Calculated properties

At the DFT-HSE06 level, MgSnN2O8 (space group C2/m) shows a calculated minimum direct band gap of 4.095 eV.
At the rev-vdW-DF2 level, tetragonal ZnPt3V2 (space group P4/mmm) (biaxially strained by +1.6% in the (110) plane) shows a density of states within about 0.2 eV of the Fermi energy of 0.618 states/eV per atom, a strain energy of 6.268 meV/atom and a direction-averaged in-plane stress σ_ip (positive for tension) of 4.441 GPa.
According to DFT-PBEsol, Fe3Co3Pd2 (space group Fmmm) has a V/N of 12 A^3/atom.
At the DFT-r2SCAN level, hexagonal Al6CoGe2 (space group P-6) shows a V/N of 16 A^3/atom.
At the rev-vdW-DF2 level, trigonal ordered Hf0.6Ti0.4Se1.8Te0.2 (space group P3m1) shows a V/N of 24 A^3/atom.
According to DFT-PBEsol, trigonal CrTl2F6 (space group P-3m1) has a net magnetic moment μ of 0.2 μ_B/atom.
At the DFT-PBEsol level, orthorhombic Co5PdFe3Mn (space group Pmm2) (remark: doubtful) shows a net magnetic moment μ of 1.3 μ_B/atom.
At the DFT-r2SCAN level, tetragonal ordered Ga0.2Al0.8N (space group I4/m) shows a CBM effective mass of 0.47 m_0.
According to DFT-HSE06, tetragonal CuCoCaSi2 (space group I-4m2) (remark: doubtful: a missing or small moment may come from starting with too little spin, or none) has a density of states within about 0.2 eV of the Fermi energy of 0.374 states/eV per atom, a G_VRH of 60.66 GPa, an isotropic Young's modulus in the Voigt–Reuss–Hill (VRH) scheme of 154.2 GPa, an elastic constant C11 of 203.8 GPa, an elastic constant C12 of 56.12 GPa and an elastic constant C13 of 76.09 GPa.
According to OFR2, trigonal Ag3NiCo2 (space group P3m1) (biaxially strained by -1% in the (0001) plane) has a density of states within about 0.2 eV of the Fermi energy of 0.863 states/eV per atom, a DOS spin polarization near E_F of -64.93 % and a highest spin magnetic moment among all atomic sites of 1.848 μ_B.
At the r2SCAN+SOC level, orthorhombic MoTiHf4 (space group Amm2) (under 8 GPa pressure) shows a calculated energy gap of 0.0 eV.
According to DFT-PBEsol, monoclinic Ag2Mn2AsS6 (space group C2/m) (C2/m ordered phase, 67% dissimilar pairs) (remark: not the ground state) has a net magnetic moment μ of 0.3 μ_B/atom.
At the DFT-PBEsol level, Heusler AlCo2Ti (space group Fm-3m) (+1% strain applied along the [001] axis) shows a density of states within about 0.2 eV of the Fermi energy of 0.541 states/eV per atom, an avg. Fermi velocity v_F of 2.735 10⁵ m/s, a DOS spin polarization near E_F of 48.58 %, a highest spin magnetic moment among all atomic sites of 0.569 μ_B, a strain energy of 0.601 meV/atom and a uniaxial stress (tension positive) of 1.808 GPa. Experimentally, unstrained AlCo2Ti (Fm-3m) has an ordered moment of 0.35 μB (for Co).
At the r2SCAN+D3(BJ)-ATM level, Sn2SSe3 (space group C2/m) (C2/m order with 46% unlike pairs) shows a hole effective mass m_h* harmonically averaged over directions of 0.665 m_0 and a total energy with respect to the Cm configuration with 50% unlike-atom pairs of 0.165 meV/atom.
According to B1WC, monoclinic YTeS (space group Cm) (with the lattice vectors of YSeS) has a calculated energy gap of 1.8 eV.
According to DFT-PBEsol, Ba2PtO2F2 (space group I4/mmm) (-3.6% biaxial strain in the (110) plane, other dimensions held) has a density of states within about 0.2 eV of the Fermi energy of 0.338 states/eV per atom, a strain energy of 32.29 meV/atom and a direction-averaged in-plane stress σ_ip (positive for tension) of -8.841 GPa.
According to EAM (force field), cubic AuAgTa6 (space group Pm-3) has a V/N of 19 A^3/atom.
At the DFT (LDA) level, AlB2-type TaB2 (space group P6/mmm) shows a density of states within about 0.2 eV of the Fermi energy of 0.328 states/eV per atom and an avg. Fermi velocity v_F of 8.825 10⁵ m/s.
At the DFT-HSE06 level, orthorhombic SnAg2Se2Te (space group Cmc21) (under 0.5 GPa pressure) shows a lattice constant a of 12.89 Å, a length of lattice vector b of 7.614 Å, a c-axis lattice parameter of 7.250 Å, a mass density of 5.786 g/cc, a mean NN distance of 2.600 Å and a distance from silver to the closest atom in its first coordination shell of 2.645 Å.
According to MGGAC, AgH2OCl (space group Pmma) (+2% biaxial strain in the (001) plane) has an energy at which optical absorption first reaches 10 per micrometre of 4.735 eV, a reflectivity R(λ = 589 nm) of 8.059 %, a RI at 589 nm of 1.793, a 589 nm extinction coefficient of 0.000, a RI at 193 nm of 1.931 and a 193 nm extinction coefficient of 0.496.
According to DFT-HSE06, tetragonal W3Si2 (space group P4/mbm) ((001) plane strained biaxially by +2%, remaining dimensions unchanged) has a density of states within about 0.2 eV of the Fermi energy of 0.377 states/eV per atom, a strain energy of 20.78 meV/atom and a direction-averaged in-plane stress σ_ip (positive for tension) of 11.24 GPa.
At the r2SCAN+D3(BJ) level, monoclinic ordered TiTaSe3.5Te0.5 (space group Pm) shows a density of states within about 0.4 eV of the Fermi energy of 0.430 states/eV per atom.
According to SCAN, RhAgCuAl5 (space group P3m1) has a density of states within about 0.2 eV of the Fermi energy of 0.327 states/eV per atom.
At the DFT (LDA) level, KInI3 (space group R3) shows a calculated minimum direct band gap of 0.674 eV.